Computed values

| Formula | Space group | System | experiment | Method | Result |
|---|---|---|---|---|---|
| MnFeAu4Pd3 | Cm | - | - | HSE06 | magnetic moment per atom 0.94 μB/atom |
| (100)-oriented barium yttrium tantalate surface | I4/m | 11.8 Å film | bulk Ba2YTaO6 (Fm-3m): band gap 4.6 eV (powder, diffuse reflectance) | HSE06 | calculated direct gap Eg,dir 4.966 eV |
| ordered Hf0.5Zr0.5As0.5P0.5 | P63mc | Zr-site Ti, 1 in 8 | - | r2SCAN | cell parameter a 3.726 Å; c 12.59 Å; ⟨d⟩ from the doped site to its 6 NNs 2.626 Å; relative change in volume per atom -0.923 % |
| YZr3Cu2 | P4mm | - | - | PET-OMat-S (machine-learned potential) | VRH shear modulus G 34.27 GPa; Young's modulus (Voigt–Reuss–Hill average) 90.81 GPa; elastic stiffness c11 130.5 GPa; elastic stiffness c12 52.38 GPa; elastic stiffness c13 74.86 GPa; elastic stiffness c33 113.8 GPa |
| (001)-oriented manganese(II) hexafluorotitanate surface | Fm-3m | 4.0 Å film | - | r2SCAN+rVV10 | electron affinity 5.04 eV |
| K6Na6Pt6SbTe11 | Cm | - | - | HSE06 | cell parameter a 12.32 Å; b 11.98 Å; c 12.44 Å |
| (110)-oriented Y4RuNi3 surface | P4/mmm | 11.8 Å film | - | HSE06 | WF 3.29 eV |
| Cu2InGaTe4 | I-42m | Cd substituting for In, 1 in 4 | - | PBEsol | energy of substitution 0.07 eV |
| tetragonal lanthanum vanadate | - | vanadium-site Cu, 1 in 6 | - | HSE06 | energy of substitution 12.77 eV |
| IrCoNiAl3 | P3m1 | - | - | LDA | mean density of states in a window of roughly ±0.4 eV centred on EF 0.568 states/eV per atom; largest atomic spin magnetic moment 0.000 μ_B |
| CuAlSTe | I212121 | Sn substituting for Al, 1 in 8 | - | HSE06 | calculated occupied-unoccupied gap 0.000 eV |
| (110)-oriented MnAu2Ga surface | Fm-3m | 6.7 Å film | - | HSE06 | mean density of states in a window of roughly ±0.2 eV centred on EF 0.336 states/eV per atom; DOS spin polarization near EF 2.82 %; largest atomic spin magnetic moment 4.544 μ_B |